Computed values

| compound | space group | system | theory | remark | result | experimental value |
|---|---|---|---|---|---|---|
| orthorhombic Al₃Ti₂W | Cmmm, orthorhombic | - | r2SCAN meta-GGA | - | density of states N(E) averaged over approximately EF ± 0.2 eV 0.640 states/eV per atom | - |
| cubic AlNb₆W | Pm-3, cubic | - | rev-vdW-DF2 | - | density of states N(E) averaged over approximately EF ± 0.2 eV 0.776 states/eV per atom | - |
| rhombohedral BaGe₂Ir | R-3m, rhombohedral | - | HSE12s | - | density of states N(E) averaged over approximately EF ± 0.2 eV 0.554 states/eV per atom; ⟨vF⟩ 4.822 10⁵ m/s | - |
| orthorhombic AgV | Pmma, orthorhombic | - | vdW-DF | - | density of states N(E) averaged over approximately EF ± 0.2 eV 1.120 states/eV per atom; ⟨vF⟩ 2.757 10⁵ m/s | - |
| ZrTi2CuO | I4/mcm | on the lattice of ZrTi2PdO | HISS | - | density of states N(E) averaged over approximately EF ± 0.2 eV 0.516 states/eV per atom | - |
| tetragonal CuPtTi | P4/nmm, tetragonal | - | N12 | - | density of states N(E) averaged over approximately EF ± 0.2 eV 0.440 states/eV per atom | - |
| tetragonal MgRu₂Ta | P4/mmm, tetragonal | - | HSE06 hybrid DFT | - | density of states N(E) averaged over approximately EF ± 0.2 eV 0.377 states/eV per atom; ⟨vF⟩ 6.443 10⁵ m/s | - |
| rhombohedral AuCa₂Co₃ | R-3m, rhombohedral | - | HSE06 hybrid DFT | - | density of states N(E) averaged over approximately EF ± 0.2 eV 0.214 states/eV per atom; spin polarization ratio near the Fermi energy 16.03 %; polycrystalline shear modulus in the Voigt-Reuss-Hill approximation 26.24 GPa; modulus of elasticity (Hill average) 69.46 GPa; elastic stiffness c11 129.2 GPa; elastic stiffness c12 41.64 GPa | - |
| trigonal Ca₂S₃Sc | P-3m1, trigonal | on the lattice of Ca2YS3 | r2SCAN meta-GGA | - | density of states N(E) averaged over approximately EF ± 0.2 eV 0.335 states/eV per atom | - |
| cubic AuCu₄Hf | F-43m, cubic | at 8 GPa | DFT (PBEsol) | - | density of states N(E) averaged over approximately EF ± 0.2 eV 0.524 states/eV per atom | - |
| rhombohedral Br₆PdPt | R-3, rhombohedral | - | SOGGA | doubtful: a missing or small moment may come from starting with too little spin, or none | density of states N(E) averaged over approximately EF ± 0.2 eV 0.698 states/eV per atom | - |
| BaRh2Sn | R-3m | -1.5% uniaxial strain along [0001] | r2SCAN+SOC | - | density of states N(E) averaged over approximately EF ± 0.2 eV 0.678 states/eV per atom; ⟨vF⟩ 4.477 10⁵ m/s; E_strained − E_unstrained 1.560 meV per atom; uniaxial stress (tension positive) -1.297 GPa | - |
| tetragonal Al₅RhRu₄ | P4/mmm, tetragonal | - | DFT (PBEsol) | - | density of states N(E) averaged over approximately EF ± 0.2 eV 0.651 states/eV per atom; polycrystalline shear modulus in the Voigt-Reuss-Hill approximation 115.0 GPa; modulus of elasticity (Hill average) 293.5 GPa; elastic stiffness c11 342.8 GPa; elastic stiffness c12 157.5 GPa; elastic stiffness c13 154.3 GPa | - |
| CoO₂Pt delafossite | - | - | r2SCAN meta-GGA | - | density of states N(E) averaged over approximately EF ± 0.2 eV 0.118 states/eV per atom; Drude plasma energy ħω_p averaged over directions 4.829 eV; intraband plasma energy for polarisation parallel to the basal plane 5.914 eV; orientationally averaged ρλ figure of merit 22.25 10⁻¹⁶ Ω m²; ρλ figure of merit for basal-plane transport 14.84 10⁻¹⁶ Ω m² | - |
| tetragonal Al₂CaGaSi | I4mm, tetragonal | on the lattice of BaAl2GaSi | r2SCAN meta-GGA | - | density of states N(E) averaged over approximately EF ± 0.2 eV 0.419 states/eV per atom | - |
| B20 NiSi | P213 | - | optB88-vdW | - | density of states N(E) averaged over approximately EF ± 0.2 eV 0.362 states/eV per atom | - |
| epsilon1-Cu3Ge | Pmmn | - | MS0 | - | density of states N(E) averaged over approximately EF ± 0.2 eV 0.269 states/eV per atom | - |
| tetragonal Mo₄W₅ | I4/mmm, tetragonal | at 5 GPa | DFT (PBEsol) | - | density of states N(E) averaged over approximately EF ± 0.2 eV 0.512 states/eV per atom | - |
| orthorhombic N₃NbTa₂ | Amm2, orthorhombic | - | OFR2 | - | density of states N(E) averaged over approximately EF ± 0.2 eV 0.042 states/eV per atom | - |
| L12 Pd₃Ti | - | +0.75% biaxial strain in the (111) plane | OFR2 | doubtful: the average over energy may be far from the value at the Fermi level itself, and can even change the other way | density of states N(E) averaged over approximately EF ± 0.2 eV 0.505 states/eV per atom | - |
| tetragonal As₂CaIrRu | I-4m2, tetragonal | - | HSE06 hybrid DFT | - | density of states N(E) averaged over approximately EF ± 0.2 eV 0.295 states/eV per atom | - |
| tetragonal Au₄Cr | I4/m, tetragonal | - | DFT-LDA | not the ground state | density of states N(E) averaged over approximately EF ± 0.2 eV 0.583 states/eV per atom; spin polarization ratio near the Fermi energy 38.42 %; largest local spin magnetic moment μ_spin 3.398 Bohr magnetons | ordered moment = 3.2 μB (Au4X structure, for Cr, literature magnetic measurement) |
| orthorhombic ordered VTa₀.₅Nb₀.₅C₂ | Pmmm, orthorhombic | - | DFT (PBEsol) | - | density of states N(E) averaged over approximately EF ± 0.2 eV 0.501 states/eV per atom; polycrystalline shear modulus in the Voigt-Reuss-Hill approximation 218.8 GPa; modulus of elasticity (Hill average) 534.5 GPa; Poisson's ratio (Voigt–Reuss–Hill average) 0.222; speed of sound (longitudinal, polycrystalline) 8.342 km s⁻¹; polycrystalline shear wave velocity 4.989 km s⁻¹ | - |
| tetragonal AgPtSc₂ | P4/mmm, tetragonal | - | SCAN | doubtful | density of states N(E) averaged over approximately EF ± 0.2 eV 0.562 states/eV per atom | - |